Simulation summary

crystal & symmetry & theory & remark & ΔE$_f$ [eV/atom] & experiment \\
\hline
BeS & P4$_2$/mnm & HSE06 hybrid DFT & - & -1.12 & BeS (F-43m): formation enthalpy = -233 kJ/mol (298 K, thermochemical tables) \\
ordered Sr$_{0.5}$Ca$_{0.5}$Pt$_3$In$_2$ & P6/mmm & PBEsol+SOC & doubtful: it includes the strain energy of another functional's geometry & -0.59 & - \\
Zr2TiPtSe8 & P2/m & HSE06+D3(BJ) & doubtful: it includes the strain energy of another functional's geometry & -1.14 & - \\
CoCu & Pm$\bar{3}$m & HSE06 hybrid DFT & doubtful: it includes the strain energy of another functional's geometry & 0.26 & - \\
Co$_3$Sn$_2$AgIn$_2$ & R3m & PET-OMat-S (machine-learned potential) & - & 0.17 & - \\
Ta$_2$Ge$_3$ & C2/m & r2SCAN meta-GGA & - & -0.07 & - \\
Cd$_2$ZnS$_3$ & I4/mmm & r²SCAN-L & doubtful: it includes the strain energy of another functional's geometry & -0.66 & - \\
ordered Cd$_{0.5}$Hg$_{0.5}$Se$_{0.25}$Te$_{0.75}$ & P3m1 & r2SCAN meta-GGA & - & -0.38 & - \\
Nb2Cu5Al & Pmmm & DFT (PBEsol) & - & 0.15 & - \\
Nb$_3$Ru$_5$Co$_4$ & Pmmm & r2SCAN meta-GGA & - & -0.08 & - \\
La$_2$Rh$_4$CuBi$_3$ & P$\bar{4}$m2 & N12 & - & -0.50 & - \\
BiSeO & I4/mmm & r2SCAN meta-GGA & - & -0.83 & - \\